DFT results

Q: What does r²SCAN give for the neutral V(Pd) defect (7-fold site) in Pd2Te3 (P-3m1, no. 164) (30-atom simulation cell)?
A: The D(E) averaged from about 0.4 eV below to about 0.4 eV above EF is 0.510 states/eV per atom.

Task: estimate the PBEsol result for the neutral V(Ir) defect (site 1 of 3) in ZnIr4La2Ge3 (P-4m2, no. 115) (30-atom simulation cell).
Answer: D(E) averaged from about 0.4 eV below to about 0.4 eV above EF 0.566 states/eV per atom

Task: estimate the r²SCAN result for the neutral La(i) defect in ScLa2Ge2 (P4/mbm, no. 127) (30-atom simulation cell).
Answer: D(E) averaged from about 0.4 eV below to about 0.4 eV above EF 0.823 states/eV per atom

Task: estimate the r²SCAN result for LaCd4Sr3 (P4/mmm, no. 123).
Answer: D(E) averaged from about 0.4 eV below to about 0.4 eV above EF 0.770 states/eV per atom

Task: estimate the N12 result for PtInGa (F-43m) (remark: doubtful).
Answer: D(E) averaged from about 0.4 eV below to about 0.4 eV above EF 0.361 states/eV per atom

Q: What does TPSS give for a neutral Ta vacancy in Ta2NbB6 (P-31m) (27-atom cell)?
A: The D(E) averaged from about 0.4 eV below to about 0.4 eV above EF is 0.234 states/eV per atom.

Q: What does MS1 give for the In(Si) defect in Ta5B2Si (Fmmm, no. 69) (sublattice concentration 1/4)?
A: The D(E) averaged from about 0.4 eV below to about 0.4 eV above EF is 0.367 states/eV per atom.

Q: What does rev-vdW-DF2 give for TaNb3C3 (Cmcm, no. 63)?
A: The D(E) averaged from about 0.4 eV below to about 0.4 eV above EF is 0.462 states/eV per atom.

Task: estimate the PBEsol result for Mg2EuSi2 (Fmmm, no. 69).
Answer: D(E) averaged from about 0.4 eV below to about 0.4 eV above EF 1.248 states/eV per atom, spin polarization ratio near the Fermi energy 70.23 % and maximum local spin moment 6.542 Bohr magnetons

Q: What does r2SCAN+SOC give for the Na(Ca) defect in AlCa3O (Pm-3m, no. 221) (sublattice concentration 1/24)?
A: The D(E) averaged from about 0.4 eV below to about 0.4 eV above EF is 0.518 states/eV per atom.

Task: estimate the r²SCAN result for the neutral V(Bi) defect in Bi2PdY6 (P31m, no. 157) (27-atom simulation cell).
Answer: D(E) averaged from about 0.4 eV below to about 0.4 eV above EF 1.183 states/eV per atom

Task: estimate the r²SCAN result for the neutral V(Pd) defect in Al3PdCo2 (P4/mmm, no. 123) (24-atom simulation cell).
Answer: D(E) averaged from about 0.4 eV below to about 0.4 eV above EF 0.376 states/eV per atom

Task: estimate the LDA result for orthorhombic FeBiO3 (remark: not the ground state).
Answer: D(E) averaged from about 0.4 eV below to about 0.4 eV above EF 0.678 states/eV per atom, spin polarization ratio near the Fermi energy -57.73 % and maximum local spin moment 2.552 Bohr magnetons
In the lab, FeBiO3 (rhombohedrally distorted perovskite, R3c) shows an ordered moment of 4.11 μB (single crystal, for Fe).

Q: What does HSE06 give for the In(Ag) defect (site 1 of 3) in Ag6SrAs2 (P4/mmm, no. 123) (sublattice concentration 1/24)?
A: The D(E) averaged from about 0.4 eV below to about 0.4 eV above EF is 0.268 states/eV per atom.

Q: What does r²SCAN give for a neutral Fe interstitial in Fe9O10 (P-1) (38-atom cell) (remark: not the ground state)?
A: The D(E) averaged from about 0.4 eV below to about 0.4 eV above EF is 0.350 states/eV per atom, the spin polarization ratio near the Fermi energy is -99.96 %, the net μ_spin per cell is 78 Bohr magnetons and the maximum local spin moment is 3.664 Bohr magnetons.

Task: estimate the mBEEF result for PdTi5Sb2 (C2/c, no. 15).
Answer: D(E) averaged from about 0.4 eV below to about 0.4 eV above EF 1.133 states/eV per atom

Task: estimate the HSEsol result for the neutral V(Se) defect (site 1 of 5) in Pt3ZrSe5Te3 (P3m1, no. 156) (36-atom simulation cell).
Answer: D(E) averaged from about 0.4 eV below to about 0.4 eV above EF 0.266 states/eV per atom

Task: estimate the PBEsol result for the neutral Si(Ni) defect in NiIrSi (P4/nmm, no. 129) (24-atom simulation cell).
Answer: D(E) averaged from about 0.4 eV below to about 0.4 eV above EF 0.566 states/eV per atom

Task: estimate the PBEsol result for the Cl(S) defect (4-fold site) in Co2BaS3 (Cmcm, no. 63) (sublattice concentration 1/12) (remark: doubtful).
Answer: D(E) averaged from about 0.4 eV below to about 0.4 eV above EF 0.767 states/eV per atom, spin polarization ratio near the Fermi energy -1.29 % and net μ_spin per cell 9.425 Bohr magnetons

Q: What does LDA give for CaGa3Al (I4mm)?
A: The D(E) averaged from about 0.4 eV below to about 0.4 eV above EF is 0.235 states/eV per atom.

Task: estimate the PBEsol result for the neutral V(S) defect in La4Te3S (R-3m, no. 166) (32-atom simulation cell).
Answer: D(E) averaged from about 0.4 eV below to about 0.4 eV above EF 0.679 states/eV per atom

Task: estimate the WC result for the neutral P(i) defect in Pd6Y2P3 (P31m, no. 157) (33-atom simulation cell).
Answer: D(E) averaged from about 0.4 eV below to about 0.4 eV above EF 0.416 states/eV per atom

Task: estimate the HSE06 result for Mo5Ta3 (I4mm, no. 107).
Answer: D(E) averaged from about 0.4 eV below to about 0.4 eV above EF 0.436 states/eV per atom

Task: estimate the LDA result for Ag25Ge2 (R-3m) (far pair) (remark: doubtful).
Answer: D(E) averaged from about 0.4 eV below to about 0.4 eV above EF 0.243 states/eV per atom

Task: estimate the r²SCAN result for the neutral V(Bi) defect in Bi2Pd4Ba (P4_2/mnm, no. 136) (28-atom simulation cell).
Answer: D(E) averaged from about 0.4 eV below to about 0.4 eV above EF 0.538 states/eV per atom

Q: What does HSE06 give for the neutral v(Zn) defect in Zn2Pd9V (P4/mmm, no. 123) (48-atom simulation cell)?
A: The D(E) averaged from about 0.4 eV below to about 0.4 eV above EF is 0.644 states/eV per atom.

Q: What does HSE06 give for BiPdMg4 (C2/c, no. 15)?
A: The D(E) averaged from about 0.4 eV below to about 0.4 eV above EF is 0.281 states/eV per atom.

Task: estimate the HSE06 result for Mo substituting for Ta (site 1 of 2) in TiTaC (R3m) (1 in 8).
Answer: D(E) averaged from about 0.4 eV below to about 0.4 eV above EF 0.476 states/eV per atom

Q: What does r2SCAN+D3(BJ)-ATM give for a neutral Pt-on-Au antisite in BaMg2PtAu (I4mm) (25-atom cell)?
A: The D(E) averaged from about 0.4 eV below to about 0.4 eV above EF is 0.383 states/eV per atom.

Q: What does optPBE-vdW give for Ga2MgCa (P4/mmm, no. 123)?
A: The D(E) averaged from about 0.4 eV below to about 0.4 eV above EF is 0.341 states/eV per atom.

Task: estimate the PBEsol result for the Zn(Al) defect (site 2 of 5) in Al7AgLa2 (P-4m2, no. 115) (sublattice concentration 1/28).
Answer: D(E) averaged from about 0.4 eV below to about 0.4 eV above EF 0.344 states/eV per atom

Q: What does HISS give for NiFeCu2Zr8 (P422, no. 89)?
A: The D(E) averaged from about 0.4 eV below to about 0.4 eV above EF is 0.715 states/eV per atom and the energy of mixing ΔE_mix (reference states: Zr4CuNi and Zr4CuFe, both in space group I422) is 4.381 meV per atom.